When MgIn2Te2Se2 [C2] is calculated with r2SCAN+rVV10, the gap slope with pressure is 29.1 meV/GPa, the calculated gap slope with log volume is -0.86 eV, the calculated least direct gap slope with log volume is -0.86 eV and the hydrostatic bulk modulus is 29.6 GPa.
When C9H15N5O3 [P-1] is calculated with r2SCAN+rVV10, the gap slope with pressure is -27.9 meV/GPa, the calculated gap slope with log volume is 0.45 eV, the calculated least direct gap slope with log volume is 0.47 eV and the hydrostatic bulk modulus is 16.3 GPa.
When Y4Te3S4 [C2/m] is calculated with r2SCAN+rVV10, the gap slope with pressure is -39.8 meV/GPa, the calculated gap slope with log volume is 2.25 eV, the calculated least direct gap slope with log volume is 2.02 eV and the hydrostatic bulk modulus is 56.5 GPa.
We ran r2SCAN+U on Ba2Co(BO3)2 [C2/m] and found that its gap slope with pressure is -6.4 meV/GPa, its calculated gap slope with log volume is 0.37 eV, its calculated least direct gap slope with log volume is 0.51 eV, its log moment slope with log volume is 0.00 and its hydrostatic bulk modulus is 58.3 GPa.
We ran r²SCAN on Cu(BF4)F [P4/n] and found that its gap slope with pressure is 19.9 meV/GPa, its calculated gap slope with log volume is -0.93 eV, its calculated least direct gap slope with log volume is -0.45 eV, its log moment slope with log volume is 0.05 and its hydrostatic bulk modulus is 46.5 GPa.
We ran r²SCAN on Na3As [P63/mmc] and found that its gap slope with pressure is 109 meV/GPa, its calculated gap slope with log volume is -2.71 eV, its calculated least direct gap slope with log volume is -2.71 eV and its hydrostatic bulk modulus is 24.8 GPa. Measurements on Na3As (P63/mmc) find a bulk modulus of 24.5 GPa (α).
When elpasolite Cs2NaYF6 [Fm-3m] is calculated with r²SCAN, the gap slope with pressure is 169 meV/GPa, the calculated gap slope with log volume is -6.46 eV, the calculated least direct gap slope with log volume is -6.46 eV and the hydrostatic bulk modulus is 38.2 GPa.
When CsMgF3 [Pm-3m] is calculated with r²SCAN, the gap slope with pressure is 99.4 meV/GPa, the calculated gap slope with log volume is -7.25 eV, the calculated least direct gap slope with log volume is -7.25 eV and the hydrostatic bulk modulus is 72.9 GPa.
We ran r2SCAN+U on MgFe2F6 [Pnnm] and found that its gap slope with pressure is 9.7 meV/GPa, its calculated gap slope with log volume is -0.56 eV, its calculated least direct gap slope with log volume is -0.52 eV, its log moment slope with log volume is 0.02 and its hydrostatic bulk modulus is 57.5 GPa.
When Ba2CoB6O12 [R-3] is calculated with r2SCAN+U, the gap slope with pressure is -9.8 meV/GPa, the calculated gap slope with log volume is 0.63 eV, the calculated least direct gap slope with log volume is 0.60 eV, the log moment slope with log volume is -0.01 and the hydrostatic bulk modulus is 63.9 GPa.
When KTlGeSe2S [C2/m] is calculated with r2SCAN+rVV10, the gap slope with pressure is -73.4 meV/GPa, the calculated gap slope with log volume is 1.42 eV, the calculated least direct gap slope with log volume is 1.71 eV and the hydrostatic bulk modulus is 19.3 GPa.
We ran r²SCAN on LiIO4 [P21/c] and found that its gap slope with pressure is -5.1 meV/GPa, its calculated gap slope with log volume is 0.15 eV, its calculated least direct gap slope with log volume is -0.02 eV and its hydrostatic bulk modulus is 28.7 GPa.
We ran r2SCAN+rVV10 on Ba4OCl6 [P63mc] and found that its gap slope with pressure is 44.7 meV/GPa, its calculated gap slope with log volume is -1.52 eV, its calculated least direct gap slope with log volume is -1.75 eV and its hydrostatic bulk modulus is 34.0 GPa.
When Cs2H4TeO6 [C2/c] is calculated with r2SCAN+rVV10, the gap slope with pressure is 102 meV/GPa, the calculated gap slope with log volume is -3.12 eV, the calculated least direct gap slope with log volume is -3.12 eV and the hydrostatic bulk modulus is 30.4 GPa.
When C13H11N3O [P-1] is calculated with r2SCAN+rVV10, the gap slope with pressure is -57.8 meV/GPa, the calculated gap slope with log volume is 0.68 eV, the calculated least direct gap slope with log volume is 0.65 eV and the hydrostatic bulk modulus is 11.7 GPa.
When Cs3AuF7 [P4/mbm] is calculated with r²SCAN, the gap slope with pressure is -15.0 meV/GPa, the calculated gap slope with log volume is 0.37 eV, the calculated least direct gap slope with log volume is 0.49 eV, the log moment slope with log volume is 0.02 and the hydrostatic bulk modulus is 24.5 GPa.
When C8H34Co4N4O18P6 [P-1] is calculated with r2SCAN+rVV10, the gap slope with pressure is -8.8 meV/GPa, the calculated gap slope with log volume is 0.17 eV, the calculated least direct gap slope with log volume is 0.14 eV, the log moment slope with log volume is 0.01 and the hydrostatic bulk modulus is 19.1 GPa.
We ran r2SCAN+U on monoclinic FeAsO4 [P21/c] and found that its gap slope with pressure is -3.1 meV/GPa, its calculated gap slope with log volume is 0.25 eV, its calculated least direct gap slope with log volume is 0.33 eV, its log moment slope with log volume is 0.02 and its hydrostatic bulk modulus is 77.9 GPa.
We ran r²SCAN on AgAsSe2 [R-3m] and found that its gap slope with pressure is -17.8 meV/GPa, its calculated gap slope with log volume is 1.26 eV, its calculated least direct gap slope with log volume is -0.66 eV and its hydrostatic bulk modulus is 70.8 GPa.
When K2Pt(CN)4Cl2 [P21/c] is calculated with r²SCAN, the gap slope with pressure is -65.5 meV/GPa, the calculated gap slope with log volume is 0.85 eV, the calculated least direct gap slope with log volume is 0.85 eV and the hydrostatic bulk modulus is 12.9 GPa.
We ran r²SCAN on Sr3TbRhO6 [R-3c] (remark: 4f levels left out) and found that its gap slope with pressure is 14.0 meV/GPa, its calculated gap slope with log volume is -1.64 eV, its calculated least direct gap slope with log volume is -1.82 eV and its hydrostatic bulk modulus is 117 GPa.
We ran r2SCAN+rVV10 on C7H10FN3O3S [P-1] and found that its gap slope with pressure is -74.8 meV/GPa, its calculated gap slope with log volume is 0.94 eV, its calculated least direct gap slope with log volume is 0.53 eV and its hydrostatic bulk modulus is 12.5 GPa.
We ran r²SCAN on Sm3Re2O9 [P-1] (remark: 4f levels left out) and found that its gap slope with pressure is -9.8 meV/GPa, its calculated gap slope with log volume is 1.46 eV, its calculated least direct gap slope with log volume is 0.68 eV and its hydrostatic bulk modulus is 149 GPa.
We ran r²SCAN on CuCoHfS4 [Imma] and found that its gap slope with pressure is -9.1 meV/GPa, its calculated gap slope with log volume is 0.91 eV, its calculated least direct gap slope with log volume is 2.40 eV and its hydrostatic bulk modulus is 101 GPa.
We ran r2SCAN+rVV10 on IrV2S6 [P-1] and found that its gap slope with pressure is -42.3 meV/GPa, its calculated gap slope with log volume is 1.47 eV, its calculated least direct gap slope with log volume is 1.11 eV, its log moment slope with log volume is 0.33 and its hydrostatic bulk modulus is 34.8 GPa.
When Sr7H12Cl2 [P-6] is calculated with r²SCAN, the gap slope with pressure is 38.4 meV/GPa, the calculated gap slope with log volume is -1.56 eV, the calculated least direct gap slope with log volume is -0.93 eV and the hydrostatic bulk modulus is 40.6 GPa.
We ran r²SCAN on RbNaPtP2 [Cmcm] and found that its gap slope with pressure is -232 meV/GPa, its calculated gap slope with log volume is 6.96 eV, its calculated least direct gap slope with log volume is 5.20 eV and its hydrostatic bulk modulus is 30.0 GPa.
We ran r2SCAN+rVV10 on K2CuSb [Cmcm] and found that its gap slope with pressure is -11.8 meV/GPa, its calculated gap slope with log volume is 0.25 eV, its calculated least direct gap slope with log volume is 0.45 eV and its hydrostatic bulk modulus is 20.9 GPa.
When C18H20N6O10 [C2] is calculated with r2SCAN+rVV10, the gap slope with pressure is -70.3 meV/GPa, the calculated gap slope with log volume is 1.13 eV, the calculated least direct gap slope with log volume is 1.26 eV and the hydrostatic bulk modulus is 16.1 GPa.
When ε-FeO(OH) [Pmn21] is calculated with r2SCAN+U, the gap slope with pressure is -12.2 meV/GPa, the calculated gap slope with log volume is 1.75 eV, the calculated least direct gap slope with log volume is 1.86 eV, the log moment slope with log volume is 0.06 and the hydrostatic bulk modulus is 144 GPa. When it is measured, the bulk modulus is 135 GPa (synchrotron X-ray diffraction).
When CdAlCl4 [P-1] is calculated with r2SCAN+rVV10, the gap slope with pressure is -12.7 meV/GPa, the calculated gap slope with log volume is 0.14 eV, the calculated least direct gap slope with log volume is -0.39 eV and the hydrostatic bulk modulus is 11.1 GPa.
When Tutton salt Rb2Mg(SO4)2·6H2O is calculated with r²SCAN, the gap slope with pressure is 174 meV/GPa, the calculated gap slope with log volume is -4.58 eV, the calculated least direct gap slope with log volume is -4.60 eV and the hydrostatic bulk modulus is 26.4 GPa.